Simulation summary

r2SCAN meta-GGA run on HfGeSi₂O₈ (P3) finished: unit-cell edge length a = 5.279 angstrom, c lattice constant = 9.248 angstrom, volumetric mass density = 3.239 g/cm³, mean nearest-neighbour distance = 1.650 angstrom
r²SCAN+rVV10 run on AlB2N3 (Cm), at 3 GPa finished: unit-cell edge length a = 12.53 angstrom, lattice parameter b = 2.620 angstrom, c lattice constant = 7.328 angstrom, volumetric mass density = 2.848 g/cm³, mean nearest-neighbour distance = 1.501 angstrom, minimum distance from Al to its nearest neighbors = 1.753 angstrom
HSE06 hybrid DFT run on ordered Cd₀.₇₅Hg₀.₂₅S₀.₅Se₀.₅ (R3m), +0.8% (112̄0) biaxial strain finished: unit-cell edge length a = 4.277 angstrom, c lattice constant = 42.12 angstrom, volumetric mass density = 5.717 g/cm³, mean nearest-neighbour distance = 2.599 angstrom, minimum distance from Cd to its nearest neighbors = 2.562 angstrom, d_max from Cd to its first coordination shell = 2.675 angstrom
r2SCAN meta-GGA run on Hf₇AlC₂N₂ (Pmm2), P = 8 GPa finished: unit-cell edge length a = 3.230 angstrom, lattice parameter b = 7.493 angstrom, c lattice constant = 7.271 angstrom, volumetric mass density = 12.54 g/cm³, mean nearest-neighbour distance = 2.153 angstrom, minimum distance from Hf to its nearest neighbors = 2.153 angstrom
DFT (PBEsol) run on rutile tantalum dioxide finished: unit-cell edge length a = 4.957 angstrom, c lattice constant = 2.851 angstrom, volumetric mass density = 10.09 g/cm³, mean nearest-neighbour distance = 2.008 angstrom; vs experiment: a = 4.71 Å (δ, tP6), density = 10 g/cm³ (tetragonal, 298 K)
r²SCAN+D3(BJ) run on CuAs2O4 (P42/mbc), -0.75% biaxial strain in the (110) plane finished: unit-cell edge length a = 8.526 angstrom, c lattice constant = 5.492 angstrom, volumetric mass density = 4.615 g/cm³, mean nearest-neighbour distance = 1.810 angstrom, minimum distance from As to its nearest neighbors = 1.770 angstrom, d_max from As to its first coordination shell = 1.825 angstrom; vs experiment: unstrained CuAs2O4 (trippkeite, P42/mbc): a = 8.55 Å, density = 4.49 g/cm³ (single crystal)
r2SCAN meta-GGA run on ordered Sn₀.₀₆₂₅Ge₀.₇₅Si₀.₁₈₇₅ (Pm) finished: unit-cell edge length a = 6.962 angstrom, lattice parameter b = 4.017 angstrom, c lattice constant = 13.33 angstrom, volumetric mass density = 4.861 g/cm³, mean nearest-neighbour distance = 2.435 angstrom, conventional unit-cell parameter β = 100.0 deg
r2SCAN meta-GGA run on ordered Cd₀.₃₇₅Zn₀.₆₂₅Te (R3m) finished: unit-cell edge length a = 4.431 angstrom, c lattice constant = 87.50 angstrom, volumetric mass density = 5.642 g/cm³, mean nearest-neighbour distance = 2.687 angstrom
r2SCAN meta-GGA run on Ir₄Rh₅Ni (P4/mmm), -1.5% axial strain in the [001] direction finished: unit-cell edge length a = 2.714 angstrom, c lattice constant = 18.45 angstrom, volumetric mass density = 16.39 g/cm³, mean nearest-neighbour distance = 2.648 angstrom, minimum distance from Ni to its nearest neighbors = 2.549 angstrom, d_max from Ni to its first coordination shell = 2.714 angstrom
r2SCAN meta-GGA run on Nb2Ru3IrCo2 (Pmm2), at 15 GPa finished: unit-cell edge length a = 3.734 angstrom, lattice parameter b = 3.784 angstrom, c lattice constant = 7.406 angstrom, volumetric mass density = 12.68 g/cm³, mean nearest-neighbour distance = 2.593 angstrom, minimum distance from Ir to its nearest neighbors = 2.618 angstrom
r2SCAN meta-GGA run on 4H-Ag (P63/mmc), -3% uniaxial strain along [0001] finished: unit-cell edge length a = 2.924 angstrom, volumetric mass density = 10.42 g/cm³, mean transverse normal strain = 1.151 %; vs experiment: unstrained Ag (Fm-3m): density = 10.5 g/cm³ (bulk); unstrained Ag (P63/mmc): a = 2.886, c = 10 Å (diffraction)
r2SCAN meta-GGA run on MnAl₆Si₂ (P6̄2m) finished: unit-cell edge length a = 6.798 angstrom, c lattice constant = 3.399 angstrom, volumetric mass density = 3.332 g/cm³, mean nearest-neighbour distance = 2.497 angstrom
HSE06 hybrid DFT run on Ni2In-type strontium fluoride (P6₃/mmc), P = 3 GPa finished: unit-cell edge length a = 4.107 angstrom, c lattice constant = 5.639 angstrom, volumetric mass density = 5.064 g/cm³, mean nearest-neighbour distance = 2.500 angstrom, minimum distance from Sr to its nearest neighbors = 2.371 angstrom, d_max from Sr to its first coordination shell = 2.371 angstrom; vs experiment: SrF2 (Fm-3m) at ambient pressure: density = 4.21 g/cm³
r²SCAN+D3(BJ) run on C₄H₆As₁₀ (P2₁/c), P = 0.5 GPa finished: unit-cell edge length a = 3.976 angstrom, lattice parameter b = 15.40 angstrom, c lattice constant = 10.90 angstrom, volumetric mass density = 4.001 g/cm³, mean nearest-neighbour distance = 1.688 angstrom, minimum distance from As to its nearest neighbors = 1.509 angstrom
r2SCAN meta-GGA run on CSi4 (I41/amd) finished: unit-cell edge length a = 3.521 angstrom, c lattice constant = 25.43 angstrom, volumetric mass density = 2.620 g/cm³, mean nearest-neighbour distance = 2.123 angstrom
DFT (PBEsol) run on CoPt₄ (I4/mmm) finished: unit-cell edge length a = 2.721 angstrom, c lattice constant = 19.17 angstrom, volumetric mass density = 19.64 g/cm³, mean nearest-neighbour distance = 2.648 angstrom, minimum distance from Co to its nearest neighbors = 2.599 angstrom, d_max from Co to its first coordination shell = 2.721 angstrom